Computed values

- C₂₀H₁₈ (C2), +3.6% biaxial strain in the (001) plane: r2SCAN+rVV10 cell volume per atom 8.9 A^3/atom; vs measured: unstrained C20H18 (C2): volume = 9.16 Å³/atom (130 K, diffraction)
- TiPdAu6 (C2/m), -2% uniaxial strain along [100]: SevenNet-0 (machine-learned potential) strain energy Es 1.065 meV atom⁻¹, uniaxial stress (tension positive) -1.010 GPa
- VTiPtSe6 (P3m1): SevenNet-0 (machine-learned potential) (remark: doubtful: it includes the strain energy of another functional's geometry) formation energy -0.71 eV atom⁻¹
- Mo16AgAu (C2/m), -0.8% uniaxial strain along [100]: r2SCAN length of lattice vector a 9.942 Å, length of lattice vector b 9.561 Å, c-axis length 6.337 Å, volumetric mass density 10.69 g/cm^3, mean nearest-neighbor separation 2.681 Å, minimum distance from Ag to its nearest neighbors 2.809 Å
- CoAu5 (P4/mmm): r2SCAN+rVV10 mean density of states in a window of roughly ±0.2 eV centred on EF 0.347 states/eV per atom, spin polarization near the Fermi level -30.40 %, maximum local spin moment 2.117 Bohr magnetons
- InHgTeI (P3m1): DD-RSH-CAM theoretical band gap 1.71 eV
- AsIn₂AlO₆ (R3): AM05 directionally averaged hole effective mass (harmonic mean) 2.071 m0
- ScCuOS (R-3m): r2SCAN formation energy -2.15 eV atom⁻¹
- Ru₂BaGeP (I4mm): PBEsol B0 80 GPa
- Xe (Im3̄m): DD-r2SCANH (remark: doubtful: the result may owe much to the strain of another method's geometry) median ħω of optical transitions 13.96 eV
- Nb3Ru4In (R-3m), +0.75% biaxial strain in the (0001) plane: r2SCAN+D3(BJ)-ATM mean density of states in a window of roughly ±0.2 eV centred on EF 1.012 states/eV per atom, strain energy Es 2.121 meV atom⁻¹, avg. in-plane stress (+ = tension) 2.686 GPa
- Pb2ZnSnS4 (Pmm2): PBEsol reflectance (589 nm) 44.61 %, refractive index n (λ = 589 nm) 4.060, imaginary part of the refractive index at 589 nm 1.927, refractive index n (λ = 193 nm) 1.168, imaginary part of the refractive index at 193 nm 1.836
- B1 SrO: r2SCAN+D3(BJ) average electron effective mass 0.51 m0; vs measured: electron mass = 0.77 m_e (polaron, Hall mobility)
- NiAuSn8 (C222), -2% biaxial strain in the (001) plane: PBEsol mean density of states in a window of roughly ±0.2 eV centred on EF 0.385 states/eV per atom, avg. in-plane stress (+ = tension) -3.205 GPa
- C14H8Fe2N6O4S4 (P-1), at 2 GPa: SCAN magnetic moment per atom 0.05 Bohr magnetons per atom
- Al₅PSb₄ (I4̄): PET-MAD-S 1.6 (machine-learned potential) cell volume per atom 27.4 A^3/atom
- NbTaAg₂O₆ (R3): evGW@r2SCAN theoretical min. direct gap 4.026 eV
- SnV₂TiS₈ (P2/m): HISS maximum local spin moment 1.707 Bohr magnetons
- Cs₂H₂Te (C2/c): r2SCAN theoretical band gap 3.09 eV
- Ti₃S₅Te (P31m), on the lattice of Hf3S5Te: rev-vdW-DF2 (remark: doubtful: the gap is so narrow that the bands may be inverted) directionally averaged hole effective mass (harmonic mean) 0.727 m0
- Zn₃SiS₂F₆ (P3̄m1): SevenNet-l3i5+D3(BJ) (machine-learned potential) (remark: without LO-TO splitting) highest-frequency Γ mode without LO–TO splitting 707 cm-1
- BiCdZnNaKSb (P3m1): PET-OMAD-S (machine-learned potential) B0 23 GPa
- Ga₃Ag₄CdSr₂ (P4̄m2): PET-OMAD-S (machine-learned potential) formation energy -0.30 eV atom⁻¹
- Co₃Ru₆Mo (P3m1), +3% biaxial strain in the (10-10) plane: r2SCAN c-axis length 21.55 Å, volumetric mass density 10.78 g/cm^3, mean nearest-neighbor separation 2.599 Å, minimum distance from Ru to its nearest neighbors 2.607 Å, largest Ru–ligand distance in the first coordination shell 2.766 Å, strain perpendicular to the (101̄0) plane -2.288 %
- CdCu7S5Se3 (P3m1): PBEsol cell volume per atom 18.7 A^3/atom
- CO₂ (C2/c), at 3 GPa: LDA theoretical band gap 6.37 eV
- MnPd5 (Amm2), -0.75% uniaxial strain along [100]: r2SCAN (remark: doubtful: the result may have an error that comes from the set-up or the analysis) maximum local spin moment 4.307 Bohr magnetons
- CuInO (P2₁/m), at 4.5 GPa: PBEsol cell volume per atom 15.4 A^3/atom
- Ti8Mn3Ag (P4/mmm): HSE06 theoretical band gap 0.00 eV
- PdPtRhCr (P4mm), -3% biaxial strain in the (100) plane: r2SCAN c-axis length 7.503 Å, volumetric mass density 13.82 g/cm^3, mean nearest-neighbor separation 2.603 Å, minimum distance from Pd to its nearest neighbors 2.632 Å, largest Pd–ligand distance in the first coordination shell 2.785 Å, strain perpendicular to the (100) plane 2.286 %
- spinel Ni₂MgO₄: SevenNet-0 (machine-learned potential) (remark: without LO-TO splitting) highest-frequency Γ mode without LO–TO splitting 526 cm-1
- MgB₄ (Pnma), +2.4% biaxial strain in the (100) plane: GLLB-SC average electron effective mass 0.46 m0